[Boltzmann equation in r²SCAN+U] layered LCO: isotropically averaged lattice contribution to the thermal conductivity at 300 K (DFT+U, r2SCAN functional) = 30.2 W/(m·K), coherence fraction κ_C/κ_L at 300 K (r2SCAN+U, BTE) = 1 %, r2SCAN+U BTE phonon thermal conductivity κ_ph in the direction of poorest heat conduction at 300 K = 8.42 W/(m·K), κ_L,max/κ_L,min at 300 K from the r²SCAN+U phonon BTE = 4.88, mean relative phonon linewidth at 300 K (BTE, r2SCAN+U) = 1.4 %; vs measured: thermal conductivity 4 W/(m K) (polycrystal, 280 K, steady-state)
[Boltzmann equation in r²SCAN+U] rhombohedral Pr2CoGaO6 in R-3, temperature: 300: isotropically averaged lattice contribution to the thermal conductivity at 300 K (DFT+U, r2SCAN functional) = 3.15 W/(m·K), r2SCAN+U BTE phonon thermal conductivity κ_ph in the direction of poorest heat conduction at 300 K = 2.84 W/(m·K), κ_L,max/κ_L,min at 300 K from the r²SCAN+U phonon BTE = 1.33, r2SCAN+U average phonon linewidth-to-frequency ratio at 300 K = 3.2 %, coherence fraction κ_C/κ_L at 300 K (r2SCAN+U, BTE) = 13 %